Calculated properties

rhombohedral SiSTe in R-3m, #166, (0001) biaxial strain, ε = -1.5%
functional: rVV10
V/N: 22.9 Å^3/atom

tetragonal Al2Pt3Mo in P4/mmm, #123
functional: SevenNet-l3i5 (machine-learned potential)
V/N: 14.9 Å^3/atom

tetragonal Ir2HfB2 in I4/mmm, #139
functional: DFT (LDA)
V/N: 12.0 Å^3/atom

tetragonal Pb3SSeTe in I4mm, #107
functional: DFT-r2SCAN
V/N: 31.0 Å^3/atom

rhombohedral SrCaNF in R3m, #160
functional: DFT-PBEsol
V/N: 17.3 Å^3/atom

Ca2Pd2Sn in Immm
functional: DFT-PBEsol
V/N: 22.3 Å^3/atom

Co7Al in Fm-3m
functional: PET-OMat-S (machine-learned potential)
V/N: 11.1 Å^3/atom

Li3MoO3F3 in R3, +2% biaxial strain in the (0001) plane
functional: PET-MAD-S 1.6+D3(BJ) (machine-learned potential)
V/N: 10.3 Å^3/atom

cubic ZnPd3 in Pm-3m, #221
functional: DFT-r2SCAN
V/N: 14.5 Å^3/atom

orthorhombic GaRuMg in Pmmm, #47, (100) biaxial strain, ε = +1.6%
functional: DFT-HSE06
V/N: 18.3 Å^3/atom

tetragonal BaSrO2 in I4_1/amd, #141
functional: PET-OMat-S (machine-learned potential)
V/N: 19.9 Å^3/atom

tetragonal CaSiO2S in P4mm, #99
functional: LAK
V/N: 13.5 Å^3/atom

tetragonal TlZnCsF4 in I4mm, #107
functional: DFT-r2SCAN
V/N: 18.2 Å^3/atom

orthorhombic TiZrSi2 in Amm2, #38
functional: DFT-r2SCAN
V/N: 16.3 Å^3/atom

zinc aluminate spinel, -0.75% axial strain in the [111] direction
functional: mBEEF
V/N: 9.4 Å^3/atom
experiment: unstrained ZnAl2O4 (Fd-3m): volume = 9.44 Å³/atom (diffraction)

monoclinic Ga2InP2Sb in Cm, #8
functional: PET-OMAD-S (machine-learned potential)
V/N: 24.3 Å^3/atom